DFT results

PBEsol run on Hf3ZrNi2Ga6 (space group R3m) finished: formation energy = -0.55 eV/atom
SevenNet-0 (machine-learned potential) run on Mo3Rh2Ni (space group P-6m2) finished: formation energy = -0.10 eV/atom
r2SCAN run on Sc3AlN (space group Pm-3m) finished: lattice constant a = 4.404 Å, density = 3.420 g/cm³, mean distance to the nearest neighbour = 2.384 Å, mean distance from Al to its 12 nearest neighbours = 3.114 Å; vs observed: a = 4.4 Å (cubic)
optB88-vdW run on Rh2AgZn3 (space group Cmmm) finished: density of states within about 0.2 eV of the Fermi level = 0.164 states/eV per atom
r2SCAN run on 2H-AgAlO2, +2% uniaxial strain along [0001] finished: energy relative to the unstrained cell = 6.421 meV/atom, uniaxial stress, positive in tension = 9.151 GPa
AM05 run on HfZr2Ti6CN2 (space group Cm) finished: volume = 14.9 Å³/atom
HSE06 run on PbPO2Br (space group I4mm) finished: calculated smallest direct gap = 1.978 eV
MACE-MPA-0 (machine-learned potential) run on YIr2Ga2 (space group I4/mmm) (remark: without LO-TO splitting) finished: highest zone-center phonon frequency = 254 cm-1
optPBE-vdW run on MnAl (space group Pm-3m), -1.6% biaxial strain in the (110) plane finished: volume = 12.6 Å³/atom
AM05 run on AgTlGeF6 (space group P312) finished: volume = 18.5 Å³/atom
r²SCAN+rVV10 run on CoPdGe4 (space group R-3m) finished: density of states within about 0.2 eV of the Fermi level = 0.310 states/eV per atom
PET-OMat-S (machine-learned potential) run on VRhGe (space group F-43m) (remark: without LO-TO splitting) finished: highest zone-center phonon frequency = 254 cm-1
HSE06+D3 run on Ga2TeS (space group P63mc), at 3 GPa finished: lattice constant a = 3.778 Å, lattice constant c = 15.64 Å, density = 5.136 g/cm³, mean distance to the nearest neighbour = 2.441 Å, shortest distance from S to its first shell of neighbours = 2.386 Å, longest distance from S to its first shell of neighbours = 2.386 Å
HSE06 run on CdZnSeTe (space group Pmm2), +2% biaxial strain in the (001) plane finished: calculated smallest direct gap = 1.479 eV
r2SCAN run on Ta5NbCN2 (space group P3m1) finished: formation energy = -0.86 eV/atom
PBEsol run on NbRhSi (space group F-43m) (remark: doubtful) finished: mean electronic relative permittivity = 23.02, long-wavelength refractive index (mean over directions) = 4.798
PBEsol run on HfCuGaAl (space group Pmmm) finished: Poisson's ratio (Hill average) = 0.250, longitudinal speed of sound in a polycrystal = 5.028 km/s, transverse speed of sound in a polycrystal = 2.902 km/s, elastic Debye temperature = 384.9 K
r²SCAN+D3(BJ) run on WC-type NbN finished: density of states within about 0.2 eV of the Fermi level = 0.090 states/eV per atom
PBEsol run on TaTiCN (space group Pmn21) finished: formation energy = -1.13 eV/atom
PBEsol+DMFT run on W3TiSi8 (space group P4/mmm) finished: largest lasting moment of a d shell in the paramagnet = 0.120 μB, largest instantaneous moment of a d shell = 1.647 μB, mass enhancement of the quasiparticles = 1.059
PBEsol run on SrZrO3 (space group R3c), on the lattice of CaZrO3 finished: calculated band gap = 3.93 eV
vdW-DF3-opt1 run on SnSi2P3 (space group P1) (remark: doubtful: the gap is so narrow that the bands may be crossed or inverted) finished: calculated band gap = 0.03 eV
r2SCAN run on SrTiPt (space group P4/nmm) finished: volume = 24.9 Å³/atom
PBEsol run on Ti3C2Ge (space group P63/mmc), -0.8% biaxial strain in the (0001) plane finished: phonon-limited resistivity at 300 K = 15.2 μΩ cm; vs observed: unstrained Ti3C2Ge (P63/mmc): resistivity = 26 μΩ cm (295 K)
PBEsol run on HfTiN2Br2 (space group P2/m) finished: calculated band gap = 0.88 eV
LDA run on CsNaMoCl6 (space group P312), -1.2% biaxial strain in the (0001) plane finished: net magnetic moment = 0.22 μB/atom
PBEsol run on NbV2In3 (space group C2/m) finished: volume = 17.5 Å³/atom
HSE06 run on PbSnTe2 (space group R3m), -1.2% uniaxial strain along [1-100] finished: mean transverse strain = 0.411 %
LDA run on La2Se2S (space group R-3m) finished: volume = 30.1 Å³/atom
MACE-MPA-0 (machine-learned potential) run on L11 PtAg (space group R-3m) (remark: without LO-TO splitting) finished: highest zone-center phonon frequency = 165 cm-1
HSEsol run on CsCl-type CoSi finished: calculated band gap = 0.00 eV
SevenNet-l3i5 (machine-learned potential) run on Al2CN2O2 (space group P63/mmc) finished: formation energy = -1.58 eV/atom